Computed values

[mBEEF] gamma-copper molybdate: max. atomic spin moment ms = 0.691 μB
[r2SCAN] cubic lead metasilicate (PbSiO3) (Pm-3m, #221): mean atomic volume = 10 A^3/atom; vs measured: PbSiO3 (P2/c): volume 14.79 Å³/atom (diffraction)
[MACE-MPA-0 (machine-learned potential)] Sc4TiMnNi6 (P-3m1): elastic-constant Debye temperature TD = 383.6 K
[LDA] YTeBr (Pmmn): softest optical mode frequency at q = 0 (negative if unstable) = 48.81 cm^-1
[LDA] monoclinic InAt3 (C2/m, #12), nanosheet, 1 layer: effective mass of electrons = 1.04 m_0
[r2SCAN] trigonal barium nitride hydride (Ba2NH) (P-3m1, #164), (11-20)-oriented surface, 9.6 Å film: surface formation energy = 0.6 J/m²
[LDA] MgFe4Rh5 (P4/mmm), (110) surface, 4.2 Å film: N(E) within ~0.2 eV of EF = 0.923 states/eV per atom, electron spin polarization in an energy window around EF = -15.14 %, max. atomic spin moment ms = 3.165 μB
[PET-OMat-S+D3(BJ) (machine-learned potential)] trigonal Ga3NPAs (P3m1, #156), neutral native arsenic interstitial, 36-atom cell, from the pure elements (remark: doubtful: the cells may differ in a second way, such as a distortion that only some of them made, so their differences needn't come from the stated change): energy of formation = 0.1 eV